crystal & space group & case & functional & remark & result & measured \\
\hline
CuBr$_{3}$ & C2/m & - & HSE06+D3(BJ) & - & lowest optical phonon frequency at Γ (imaginary shown as negative) -101.5 cm⁻¹ & - \\
TlSbF6 & R-3 & - & r²SCAN & doubtful: two programs disagree under PBEsol & calculated energy band gap 4.97 eV & - \\
Pt$_{3}$Ba & R$\bar{3}$m & -4.5% axial strain in the [11$\bar{2}$0] direction & r²SCAN & - & c-axis length 16.32 Å; calculated density 12.53 g/cc; average nearest-neighbor distance 2.701 Å; shortest Pt nearest-neighbour distance 2.591 Å; maximum first-shell Pt–neighbour separation r$_{max}$ 3.032 Å; avg. transverse strain ε$_{T}$ 0.925 % & - \\
WCd$_{2}$MgN$_{4}$ & I$\bar{4}$2m & - & PBEsol & without LO-TO splitting & top zone-centre optical mode 877 cm⁻¹ & - \\
ordered La$_{2}$Se$_{0.75}$S$_{2.25}$ & Pm & - & PBEsol & - & polycrystalline longitudinal sound velocity 4.739 km/s; transverse elastic wave velocity in the polycrystal 2.572 km/s; elastic Debye temperature θ$_{D}$ 292.8 K & - \\
zinc-blende cadmium sulfide & F$\bar{4}$3m & +0.5% (110) biaxial strain & WC & - & V/N 24.8 Å3/atom & unstrained CdS (F-43m): volume 24.81 Å³/atom (diffraction) \\
AlIn$_{3}$SbAs$_{3}$ & Amm2 & - & HSE06 & - & average electron effective mass 0.04 mₑ & - \\
rhombohedral BaBiO3 & R-3 & +1.6% uniaxial strain along [0001] & PET-OMat-S (machine-learned potential) & - & energy difference ΔE with respect to the unstrained lattice 1.572 meV atom⁻¹; σ (uniaxial, tension positive) 1.792 GPa & - \\
Lu3C & Immm & - & PBEsol & - & calculated energy band gap 0.00 eV & - \\
Al2SnSe & I-42d & - & rVV10 & - & calculated E$_{g}$^dir 0.854 eV & - \\
Ni$_{2}$Pt$_{2}$Mn & C2/m & - & LDA & - & magnetic moment 0.74 Bohr magnetons per atom & - \\
NiCu$_{3}$ & Pmm2 & - & LDA & - & calculated energy band gap 0.00 eV & Cu0.75Ni0.25 (alloy, Fm-3m): band gap 0 eV (metallic, no gap) \\
Ti$_{2}$LaSi$_{4}$ & I4/mmm & - & PBEsol+DMFT & - & max. long-lived d moment (PM state) 0.153 Bohr magnetons; maximum equal-time d-shell moment 1.641 Bohr magnetons; quasiparticle mass enhancement 1/Z 1.137 & - \\
In$_{3}$P$_{2}$ & P$\bar{3}$m1 & - & HSE03 & - & calculated energy band gap 0.00 eV & - \\
La2Ag3Zn & Cm & - & r2SCAN+SOC & - & V/N 23.7 Å3/atom & - \\
Al$_{3}$Fe$_{4}$ & I4/mmm & - & r²SCAN & - & a-axis length 3.029 Å; c-axis length 19.41 Å; calculated density 5.677 g/cc; average nearest-neighbor distance 2.504 Å; shortest Fe nearest-neighbour distance 2.474 Å; maximum first-shell Fe–neighbour separation r$_{max}$ 3.056 Å & - \\
Fe3CoSn8 & P422 & - & PET-OMat-S (machine-learned potential) & not the ground state & Voigt–Reuss–Hill shear modulus 51.98 GPa; Young's modulus (Voigt–Reuss–Hill average) 126.7 GPa; highest phonon frequency at q = 0 for the cell used in the calculation 194.7 cm⁻¹; energy of mixing ΔE$_{mix}$ (reference states: FeSn$_{2}$ and CoSn$_{2}$, both in space group I4/mcm) 15.26 meV atom⁻¹; Poisson's ratio from the Hill-averaged bulk and shear moduli 0.219; polycrystalline longitudinal sound velocity 4.124 km/s & - \\
B4 magnesium selenide & - & -1.2% (10$\bar{1}$0) biaxial strain & r²SCAN & - & calculated energy band gap 3.36 eV & unstrained MgSe (zinc blende, F-43m): band gap 4.05 eV (300 K) \\
IrHf & P4/mmm & - & r²SCAN & - & N(E) within ~0.2 eV of E$_{F}$ 0.688 states/eV per atom; mean magnitude of the group velocity on the Fermi surface 5.265 10⁵ m/s & - \\
Mo$_{5}$Ti & Cmmm & - & SevenNet-l3i5 (machine-learned potential) & - & lowest optical phonon frequency at Γ (imaginary shown as negative) 110.4 cm⁻¹ & - \\
MnCo2Ge & Fm-3m & - & PET-OMat-S (machine-learned potential) & without LO-TO splitting & top zone-centre optical mode 265 cm⁻¹ & - \\
Y2Sc & Cmcm & - & MACE-MPA-0 (machine-learned potential) & - & V/N 29.9 Å3/atom & - \\
Mg$_{2}$SnRb$_{2}$Te$_{4}$ & C2/m & - & MS1 & - & ΔH$_{f}$ -0.88 eV atom⁻¹ & - \\
ordered In$_{0.5}$Ga$_{0.5}$N & R3m & +1% (0001) biaxial strain & r2SCAN0 & - & calculated energy band gap 2.13 eV & In0.5Ga0.5N (alloy, wurtzite, P63mc): band gap 1.75 eV (film, 295 K, optical absorption) \\